DFT results

Q: What does PET-OMat-S (machine-learned potential) give for trigonal ordered Na0.5Li0.5Se (No. 156) (P3m1 site ordering, fraction of unlike pairs = 25%)?
A: The mean atomic volume is 23.1 A^3/atom.

Task: estimate the GGA-PBEsol result for HfZrSe4 (R-3m) (-1% biaxial strain in the (0001) plane).
Answer: density of states at the Fermi level 0.381 states/eV per atom, elastic strain energy 3.358 meV per atom and mean in-plane normal stress in the tension-positive convention -2.459 GPa

Task: estimate the WC result for orthorhombic Zr2TiSe6 (No. 71) (remark: doubtful: it includes the strain energy of another functional's geometry).
Answer: ΔH_f -0.99 eV/atom

Task: estimate the PET-OMat-S (machine-learned potential) result for orthorhombic distrontium copper trioxide (No. 71) (+1.5% (001) biaxial strain).
Answer: elastic strain energy 3.270 meV per atom and mean in-plane normal stress in the tension-positive convention 2.274 GPa

Q: What does HSE give for a sheet of In6TeSSe4 (remark: doubtful: a label or description may not fit the structure that was computed)?
A: The calculated electronic band gap is 1.83 eV.

Q: What does r²SCAN give for rhombohedral ordered Hg0.5Zn0.5Te (No. 166)?
A: The density ρ is 8.346 g/cm3, the mean NN distance is 2.913 Å, the unit-cell parameter a is 4.170 Å, the c-axis lattice parameter is 20.66 Å and the average of the 6 shortest interatomic distances from the Hg site is 3.062 Å.

Task: estimate the GGA-PBEsol result for Sr2TiSnO6 (P4/mmm) (at 3 GPa).
Answer: lowest zone-center optical phonon frequency (negative if imaginary) -165.4 cm^-1

Q: What does PBE+D3(BJ) give for Ta2NiS5 (Cmcm) (-0.5% biaxial strain in the (010) plane)?
A: The maximum distance from S to its first-shell neighbors is 2.517 Å and the perpendicular strain ε_⊥ along the (010) normal is 0.329 %.

Task: estimate the HSEsol result for a two-dimensional structure of tungsten(IV) sulfide.
Answer: calculated minimum direct band gap 2.381 eV

Q: What does GGA-PBE give for monoclinic ordered Al0.5Ga0.5P0.625As0.375 (No. 8)?
A: The calculated electronic band gap is 1.31 eV.

Q: What does HSE06@PBE give for calcite-type zinc(II) carbonate (-3.6% [0001] uniaxial strain)?
A: The calculated electronic band gap is 5.96 eV.

Q: What does HSE06@PBE give for trigonal ordered In0.25Ga0.75Te0.5Se0.5 (No. 156)?
A: The calculated minimum direct band gap is 0.831 eV.

Task: estimate the r²SCAN result for tetragonal Zr5PbBa4O15 (No. 123) (remark: doubtful).
Answer: average electron effective mass 0.58 mₑ

Q: What does GGA-PBEsol give for rhombohedral TiTaCN (No. 160)?
A: The density of electronic states g(E) within roughly 0.2 eV on either side of the Fermi level is 0.327 states/eV per atom and the Fermi velocity averaged over the Fermi surface is 6.811 10⁵ m/s.

Task: estimate the RPBE result for trigonal MoTaS3Se (No. 156) (+1% [1-100] uniaxial strain).
Answer: density of electronic states g(E) within roughly 0.2 eV on either side of the Fermi level 0.418 states/eV per atom

Q: What does GGA-PBEsol give for monoclinic PtCoSi2 (No. 6) (under an applied pressure of 12 GPa)?
A: The mean atomic volume is 12.4 A^3/atom.

Q: What does r²SCAN give for tetragonal ordered Cd0.5Zn0.5S (No. 115) (fixed CdZnSe2 cell)?
A: The incompressibility is 35 GPa.

Task: estimate the GGA-PBEsol result for monoclinic Al2Ga2La3Cl (No. 8) (+0.8% [010] uniaxial strain).
Answer: calculated electronic band gap 0.00 eV

Q: What does r²SCAN give for tetragonal Mo2Ti2CN (No. 119)?
A: The mean atomic volume is 12.6 A^3/atom.

Q: What does GW (G0W0@PBE) give for rhombohedral cadmium dichloride (No. 166)?
A: The calculated electronic band gap is 5.33 eV.
As measured, it has a band gap of 6.4 eV (single crystal, near-normal-incidence reflectance).

Task: estimate the LDA result for tetragonal NbVLiO4 (No. 95) (remark: not the ground state).
Answer: magnetization M 0.40 μB/atom

Q: What does revPBE give for monoclinic ordered PbS0.75Te0.25 (No. 8)?
A: The mean atomic volume is 37.5 A^3/atom.

Q: What does rigid-ion Morse (force field) give for ZnAl2O4 spinel (Fd-3m) (-1.6% uniaxial strain along [001])?
A: The mean atomic volume is 9.3 A^3/atom.
When unstrained ZnAl2O4 (Fd-3m) is measured, the volume is 9.46 Å³/atom (diffraction).

Task: estimate the GGA-PBEsol result for a two-dimensional structure of ordered Hf0.75Zr0.25S0.25Se1.75.
Answer: ionization energy 5.52 eV

Task: estimate the MACE-MPA-0 (machine-learned potential) result for hexagonal Zn3Tl2N2Te (No. 191).
Answer: ΔH_f 0.12 eV/atom

Q: What does GGA-PBEsol give for HfZrSi2O8 (Amm2)?
A: The ΔH_f is -2.75 eV/atom.

Task: estimate the LAK result for tetragonal CuAgWTi (No. 99).
Answer: density of electronic states g(E) within roughly 0.2 eV on either side of the Fermi level 0.926 states/eV per atom and Fermi velocity averaged over the Fermi surface 2.811 10⁵ m/s

Q: What does HSE06@PBE give for MgI2O6 (P3) (-1.6% biaxial strain in the (0001) plane)?
A: The calculated electronic band gap is 4.53 eV.

Q: What does PET-OMat-S (machine-learned potential) give for hexagonal RuWN2 (No. 194)?
A: The elastic stiffness c44 is 27.26 GPa.

Task: estimate the GGA-PBEsol result for Mn2Fe3Co3 (Pmm2) (+2.4% uniaxial strain along [100]) (remark: doubtful).
Answer: mean atomic volume 10.1 A^3/atom

Task: estimate the PET-OMat-S (machine-learned potential) result for tetragonal Al2YScO6 (No. 123) (under an applied pressure of 20 GPa).
Answer: mean atomic volume 9.2 A^3/atom

Q: What does PET-MAD-S 1.6+D3(BJ) (machine-learned potential) give for rhombohedral ordered GaSe0.5S0.5 (No. 160)?
A: The ΔH_f is -0.76 eV/atom.